Formula  Symmetry  Case  Functional  Remark  Volume [Å^3/atom]  experimental value
In6PBi2Sb3  Cm  +2% uniaxial strain parallel to [001]  r²SCAN  -  35  -
Mg3ZnHf4Co6  Pm  -  vdW-DF2  -  17  -
HfAgGe2  P4/nmm  -  r²SCAN  -  18  -
Au2CuPbSe4  I-42m  -  PET-OMat-S (machine-learned potential)  -  27  -
Y8AsP3Sb4  I4/mmm  -  PBEsol+SOC  -  26  -
Ta2V  I4/mmm  -  SevenNet-0 (machine-learned potential)  -  17  -
Ga4Se3S  Cm  ordering with Cm symmetry, 50% of pairs unlike  r2SCAN+D3(BJ)-ATM  -  24  -
Pd4Cu3Sn  I4/mmm  -  r²SCAN  -  14  -
In2Ga2BAs5  Cm  -  r²SCAN  -  23  -
Ta4W  I4/m  -  GGA-PBEsol  -  17  -
NbOCl2  C2/m  -  HSE06+D3  -  20  -
Sb2AsS2  C2/m  +1.5% biaxial strain in the (001) plane  HSE06+D3  -  25  unstrained Sb2AsS2 (C2/m): volume 24.04 Å³/atom (diffraction)
Co2FeB2  P4/mbm  -  LAK  doubtful: it relaxed to a cell whose proportions differ from the given one's by over 8%  9  -
Pb3O4  Pbam  P = 6 GPa  GGA-PBEsol  -  15  Pb3O4 (P42/mbc) at ambient pressure: volume 18.20 Å³/atom (293 K, diffraction)
V2CrP6  P6/mmm  -  TM  -  12  -
Pd7Cd  Fm-3m  under biaxial strain of +2.4% in the (110) plane  vdW-DF3-opt1  -  16  -
fcc Ar  Fm-3m  P = 4 GPa  rVV10  -  26  -
Ta2Rh2GaAl  P-6m2  -  MACE-MPA-0 (machine-learned potential)  -  15  -
POF  P21  +2.4% uniaxial strain along [001]  DFT-LDA  -  14  -
orthorhombic Ni2Si  -  +1% uniaxial strain parallel to [010]  HSE  -  11  unstrained Ni2Si (Pnma): volume 10.92 Å³/atom (diffraction)
MgMo5S8  F-43m  -  MACE-MPA-0 (machine-learned potential)  -  18  -
YCu  Cmcm  -  MACE-MPA-0 (machine-learned potential)  -  22  -
MgIrAgIn  P-42m  -  GGA-PBEsol  -  17  -
AlIn2GaP3Sb  Pm  under biaxial strain of -0.8% in the (001) plane  SevenNet-l3i5 (machine-learned potential)  -  25  -